Calculated properties

Compound, Space group, System, Theory, Remark, Result, lab value
corundum-type indium oxide (0001), -, 4.9 Å slab, HSE, -, calculated Eg 2.6 eV, "bulk In2O3 (corundum (α), R-3c): optical gap 3.7 eV"
Ti4Co7Ge6, Im-3m, "Si_Ge, 1-in-12 replacement", HSE, -, DOS near EF (about ±0.4 eV) 0.576 states/eV per atom, -
RuCu8, I4/mmm, -, GGA-PBEsol, -, DOS near EF (about ±0.4 eV) 0.719 states/eV per atom; G_VRH 54.41 GPa; E_VRH 148.5 GPa; elastic stiffness c11 285.8 GPa; elastic stiffness c12 96.96 GPa; elastic stiffness c13 165.6 GPa, -
Au2Ag7PdSn2, Cm, -, r²SCAN, -, DOS near EF (about ±0.4 eV) 0.276 states/eV per atom, -
Li2BaSrBi2 (11-20), P-3m1, 7.4 Å slab, GGA-PBEsol, -, γ_surf 0.7 J/m², -
Ti4VN4, I4/m, -, HSE, -, DOS near EF (about ±0.2 eV) 0.323 states/eV per atom, -
MgTi4InN2, P-6m2, "F_N, 1-in-8 replacement", HSE, -, DOS near EF (about ±0.4 eV) 0.378 states/eV per atom, -
Ti2FePtSb2 (110), I-42d, 8.5 Å slab, MACE-MPA-0 (machine-learned potential), -, γ_surf 1.4 J/m², -
RbFeO6I (11-20), P312, 10.1 Å slab, r²SCAN, doubtful, magnetization M 0.3 μB per atom, -
dicalcium cuprate, Immm, -, MACE-MPA-0 (machine-learned potential), -, volume per atom 13 Å^3/atom, volume 12.56 Å³/atom (diffraction)
SrMg5Ni2, C2/m, -, GGA-PBEsol, -, DOS near EF (about ±0.4 eV) 0.552 states/eV per atom, -
LiMoOsAl, F-43m, "(110) surface, 8.5 Å film", GGA-PBEsol, -, γ_surf 2.5 J/m², -
β-lead dioxide (100), -, 10.0 Å slab, r²SCAN, -, E_vac − E_VBM 7.9 eV, -
Ti2PBi (11-20), P6_3/mmc, 5.4 Å slab, vdW-DF2, doubtful: it includes the strain energy of another functional's geometry, γ_surf 1.1 J/m², -
WTiO4, P2_1, "V_O^× (site 4 of 4), 24-atom simulation cell", GGA-PBEsol, -, DOS near EF (about ±0.4 eV) 0.388 states/eV per atom, -
dolomite-type MnB2SnO6, -, "Ni_B, 1-in-8 replacement", r²SCAN, -, calculated width of the largest electronic gap close to EF 1.800 eV; calculated electronic gap between occupied and empty levels 0.000 eV, -